DFT results

Calculations on D019 Fe3Sn in P63/mmc with DFT-r2SCAN yield a net magnetization of 2.00 μ_B/atom. When it is measured, the saturation moment per atom is 1.7 μB (single crystal, 2 K, SQUID magnetometry).

Calculations on TiFeCo4Ge2 in I41/amd with DFT-r2SCAN yield an average volume per atom of 11.9 A^3/atom.

With DFT-r2SCAN, we obtain for GdAu3O6 in R-3, No. 148 a theoretical VBM–CBM gap of 1.49 eV.

Calculations on CaSnN2 in R-3m, No. 166 with r2SCAN, Reuss's bound at 300 K yield a r2SCAN Reuss-averaged bulk modulus at 300 K of 150.7 GPa.